crystal  space group  system  theory  remark  result  experiment
TaGa3  I4/mmm, No. 139  -1% biaxial strain parallel to (001)  PBEsol  -  wavenumber of the lowest-lying optical phonon at the Brillouin zone centre (negative if imaginary) 87.67 cm-1  -
SnGeSi4  C222_1, No. 20  -  PET-MAD-S 1.6 (machine-learned potential)  -  K0 75 GPa  -
PbSnO2  P4mm  +2% uniaxial strain along [001], other dimensions held  PBE+D3  -  average electron effective mass 0.30 m_0  -
Al3SbAs2  P3m1, No. 156  same cell size and shape as Ga3SbAs2  PBEsol  -  average nearest-neighbor distance 2.481 Å; average distance from the Al site to its 4 nearest neighbors 2.522 Å  -
Ti2InC MAX phase  -  uniaxial [11-20] strain of +2.25%  PBE  -  volume per atom 15.5 A^3/atom  -
Hf2V  P-3m1  +2% biaxial strain in the (0001) plane  SevenNet-0 (machine-learned potential)  doubtful: it relaxed to a cell whose proportions differ from the given one's by over 8%  strain-induced change in total energy 7.683 meV atom⁻¹; mean biaxial stress (tension positive) 2.946 GPa  -
Cu2SnGeO6  R3, No. 146  -  SevenNet-l3i5 (machine-learned potential)  without LO-TO splitting  highest-frequency Γ mode without LO–TO splitting 568 cm-1  -
cubic SrTiO3  Pm-3m  -  LDA  -  average high-frequency dielectric constant 6.287  electronic permittivity = 6.1 (refractive index squared)
monoclinic cesium hydrogen sulfate  -  uniaxial [100] strain of -0.8%  PBEsol  -  longest H bond length in the first coordination shell 1.076 Å; strain averaged over the two transverse directions 0.178 %  -
Sn2Pt2S7Se  Cm, No. 8  uniaxially strained by +3% along [100], zero transverse strain  optB88-vdW  -  average electron effective mass 0.58 m_0  -
Sc5GaN6  P4/mmm, No. 123  -  r2SCAN  without LO-TO splitting  highest-frequency Γ mode without LO–TO splitting 733 cm-1  -
Li2CoMn3O8  C2/m, No. 12  -  PBE+U  -  magnetization M 0.71 μB per atom  -
K6Mn2O5  P4_2/mnm, No. 136  -  PBE+U  -  maximum site-projected spin moment 4.400 μB  -
SrTiO2Se  Pmm2, No. 25  7.5 GPa  LDA  -  wavenumber of the lowest-lying optical phonon at the Brillouin zone centre (negative if imaginary) -124.2 cm-1  -
Ga2HgSn  Cm, No. 8  same cell size and shape as HgPb2Sn  PBE  doubtful  average Fermi velocity 6.368 10⁵ m/s  -
θ-alumina  C2/m, No. 12  -  PET-MAD-S 1.6 (machine-learned potential)  -  volume per atom 9.4 A^3/atom  volume = 9.37 Å³/atom (diffraction)
HfSiN2O  P2_1, No. 4  same cell size and shape as GeSiN2O  PBE  without LO-TO splitting  highest-frequency Γ mode without LO–TO splitting 953 cm-1  -
ZrPtSe4  P2_1/m, No. 11  -  HSE06  -  calculated band gap 1.01 eV  -
ordered Sc0.75Al0.25N  I4/mmm, No. 139  +0.5% biaxial strain parallel to (001)  PET-MAD-S 1.6 (machine-learned potential)  -  wavenumber of the lowest-lying optical phonon at the Brillouin zone centre (negative if imaginary) -62.33 cm-1  -
Si6C5Ge  P3m1, No. 156  -  LDA  -  electronic density of states near the Fermi level (within about 0.4 eV) 0.166 states/eV per atom  -
Mo4S5Se3  P3m1  -1.2% biaxial strain in the (0001) plane  PET-OMat-S+D3(BJ) (machine-learned potential)  -  volume per atom 17.9 A^3/atom  -
VSi  Cmmm, No. 65  -  LDA  without LO-TO splitting  highest-frequency Γ mode without LO–TO splitting 439 cm-1  -
HfZr2TiO8  Cmmm, No. 65  -2% biaxial strain parallel to (001)  PBE  -  volume per atom 12.0 A^3/atom  -
NbWO4  Cmmm, No. 65  -  PW91  doubtful: the average over energy may be far from the value at the Fermi level itself, and can even change the other way  electronic density of states near the Fermi level (within about 0.2 eV) 0.506 states/eV per atom  -